Simulation summary

| Formula | Symmetry | Case | Method | Result | experiment |
|---|---|---|---|---|---|
| Al1 Au1 La1 | Imm2 | (100) face, t_film = 9.2 Å | PBEsol | surface energy σ 1.3 J/m² | - |
| Hg1 Se4 Sn1 Tl2 | I-42m | Cu_Hg defect, 1/4 substitution | HSE06 | calculated width of the largest electronic gap close to EF 1.155 eV; calculated HOMO-LUMO energy gap ΔEHL 0.000 eV | undoped Hg1 Se4 Sn1 Tl2 (I-42m): band gap 1.26 eV |